{"formula": "hexagonal yttrium orthoaluminate", "sg": "P6_3/mmc", "case": "uniaxial [1-100] strain of -1.6%", "xc": "DFT-PBEsol", "calculated band gap [eV]": 3.65}
{"formula": "thortveitite-type magnesium pyroarsenate", "xc": "rVV10", "calculated band gap [eV]": 3.21}
{"formula": "Al2 La1 Lu1 O6", "sg": "I-42m", "xc": "DFT (LDA)", "calculated band gap [eV]": 3.73}
{"formula": "Ga1 In3 S1 Se3", "sg": "P3m1", "case": "(0001)-plane biaxial strain: +1.5%", "xc": "PBE+D3(BJ)", "calculated band gap [eV]": 0.19}
{"formula": "O4 Sb1 Ta1", "sg": "Cmmm", "xc": "HSE03", "calculated band gap [eV]": 1.56, "experiment": "O4 Sb1 Ta1 (Pna21): band gap = 3.7 eV (powder, diffuse reflectance)"}
{"formula": "W2MoO9", "sg": "Cmmm", "case": "+2% uniaxial strain along [100]", "xc": "PBE0@PBE", "calculated band gap [eV]": 2.46}
{"formula": "O4 S1 Zn2", "sg": "P2/c", "case": "(001)-plane biaxial strain: -1.5%", "xc": "PBE0@PBE", "calculated band gap [eV]": 4.34}
{"formula": "In4 Mg3 N8 Zn3", "sg": "C2", "xc": "PBE0", "calculated band gap [eV]": 1.70}
{"formula": "Mo3 S5 Se3 Ta1", "sg": "Pm", "xc": "PBE+rVV10L", "calculated band gap [eV]": 0.00}
{"formula": "Ti3O5 (trititanium pentoxide)", "sg": "C2/m", "case": "(100)-plane biaxial strain: +1%", "xc": "DFT-r2SCAN", "calculated band gap [eV]": 0.00, "experiment": "unstrained Ti3O5 (C2/m): band gap = 0.3 eV (single crystal, 295 K, onset of optical conductivity from polarized reflectivity)"}
{"formula": "GeSiO4", "sg": "Cmmm", "case": "+3% uniaxial strain along [100], other dimensions held", "xc": "DFT-PBEsol", "calculated band gap [eV]": 2.62}
{"formula": "α-sodium aluminum hydride", "case": "(001)-plane biaxial strain: -4.5%", "xc": "HSE06@PBE", "calculated band gap [eV]": 5.54}
{"formula": "Hf1 O9 Pb3 Ti2", "sg": "Cmmm", "xc": "DFT-PBEsol", "calculated band gap [eV]": 2.04}
{"formula": "Ba1 Li2 O7 Ta2", "sg": "I4/mmm", "xc": "vdW-DF-cx", "calculated band gap [eV]": 2.12}
{"formula": "MgSeO4 (magnesium selenate)", "sg": "Cmcm", "case": "at the lattice parameters of MnSeO4", "xc": "DFT-r2SCAN", "calculated band gap [eV]": 3.77}
{"formula": "Cs4 F1 P1", "sg": "Pmn2_1", "case": "ε_biax = +4.5% in the (001) plane, all other strains zero", "xc": "DFT-PBEsol", "calculated band gap [eV]": 0.00}
{"formula": "Al2 As1 Sb1", "sg": "Cm", "xc": "DFT-PBEsol", "calculated band gap [eV]": 0.00}
{"formula": "Hf1 N8 Si5", "sg": "I-4", "case": "uniaxial [001] strain of +1.6%", "xc": "PBE0@PBE", "calculated band gap [eV]": 5.43}
{"formula": "YF3", "sg": "P-3m1", "xc": "DFT-HSE06", "calculated band gap [eV]": 9.94}
{"formula": "NbN (niobium mononitride)", "sg": "I4_1md", "xc": "WC", "calculated band gap [eV]": 0.29, "experiment": "NbN (δ, cubic, Fm-3m): band gap = 0 eV (a metal, no gap)"}
{"formula": "MoSe2", "case": "sheet, -1.2% uniaxial strain in its plane, at right angles to a shortest lattice vector", "xc": "HSE06@PBE", "calculated band gap [eV]": 1.97}
{"formula": "Ge2 S5 Sb1 Sc1", "case": "atomically thin sheet, uniaxial strain of -1% parallel to the shortest primitive vector", "xc": "DFT-PBE", "calculated band gap [eV]": 0.90}
{"formula": "Ga2 S1 Te1", "sg": "Fmmm", "xc": "DFT (LDA)", "calculated band gap [eV]": 0.00}
{"formula": "Ge1 Lu1 Nb1 O8 Si1", "sg": "I-4m2", "case": "under 4 GPa", "xc": "HSE06+D3(BJ)-ATM", "calculated band gap [eV]": 4.49}